Computed values

β-SnS in Cmcm by HSE06 → net magnetic moment μ 0.0 μB/atom
Mg₂In₃Te₅ in Immm, No. 71 by r2SCAN+rVV10, for the best-conducting or the mean polarisation → energy of the first plasmon for the polarisation of highest conductivity or averaged over polarisations 14.41 eV
ScSiB in I4₁md, No. 109 by PBEsol, fully quasi-harmonic → fully quasi-harmonic average linear thermal expansivity at 300 K using the PBEsol functional 7.9 10⁻⁶/K
Ce3MgAlS7 in P63 by r²SCAN (remark: the magnetic order is undecided) → net magnetic moment μ 0.2 μB/atom
Ir₂S₃ (iridium(III) sulfide) in R3̄c, No. 167 by HSE06 → calculated smallest direct gap 2.18 eV
ScPO4 in Cmcm by r2SCAN+D4 → average volume per atom 12 Å³/atom [lab value: ScPO4 (I41/amd): volume = 10.43 Å³/atom (diffraction)]
Si4CH3Cl in P3 by a calculation of effective masses (r2SCAN on HSE06+D3's structure, without spin-orbit coupling) → ⟨mh*⟩ 0.67 m₀, m*_DOS,e 3.30 m₀, lightest principal electron mass 0.23 m₀, CB to CB+1 separation ΔE at the CBM k-point 0.86 eV, density of states effective mass of holes mdh 1.74 m₀, smallest principal effective mass of holes 0.45 m₀
RbF₃ in I4/mcm, No. 140 by r2SCAN+rVV10 → D_calc 3.44 g/cm3, energy of cohesion 2.47 eV/atom